First-principles data

| Compound | Space group | Case | Method | Remark | Result | measured |
|---|---|---|---|---|---|---|
| MnFe₂ | C2/m | under biaxial strain of -2.4% in the (010) plane | GGA-PBEsol | - | DOS within ~0.4 eV of E_F 1.206 states/eV per atom; highest spin magnetic moment among all atomic sites 1.246 μ_B; average in-plane stress (tensile positive) -9.225 GPa | - |
| Ti₆InSb | P6̄m2 | under 7.5 GPa pressure | revTPSS | - | DOS within ~0.2 eV of E_F 1.017 states/eV per atom | - |
| MoCrS₆ | Fm3̄m | - | LDA | doubtful: it includes the strain energy of another functional's geometry | formation energy -0.09 eV atom⁻¹ | - |
| In₂B₃NAs₄ | R3m | - | GGA-PBEsol | - | ρ_calc 6.025 g/cm3; mean nearest-neighbour distance 2.160 Å; unit cell dimension a 3.049 Å; lattice constant c 59.14 Å; average distance from the B site to its first coordination shell 1.906 Å | - |
| ZnSbAsO | P4/nmm | - | LAK | - | DOS within ~0.2 eV of E_F 0.084 states/eV per atom | - |
| GeSb₂S₂Te₂ | R3m | under biaxial strain of +2% in the (0001) plane | rVV10 | - | calculated direct band gap 0.508 eV | - |
| vacancy-ordered double perovskite Cs2PtCl6 | Fm-3m | - | WC | - | calculated direct band gap 1.978 eV | optical gap = 2.16 eV (powder) |
| zinc-blende SiGe | F-43m | at 4 GPa | PET-OMat-S (machine-learned potential) | - | bulk modulus B 89 GPa | - |
| beta-Ge₃N₄ | P6₃/m | initial structure: P63 | PET-OMat-S (machine-learned potential) | - | ΔE relative to P31c 5.09 meV/atom | - |
| MnFeNi₂ | Pmmm | - | GGA-PBEsol | not the ground state | volume per atom 10.6 Å³/atom | - |
| WMoO6 | Pmm2 | at 20 GPa | GGA-PBE | doubtful | minimum first-shell distance around W 1.764 Å | - |
| GaAl2BN4 | P3m1 | at 12 GPa | optB88-vdW | - | calculated band gap 3.84 eV | - |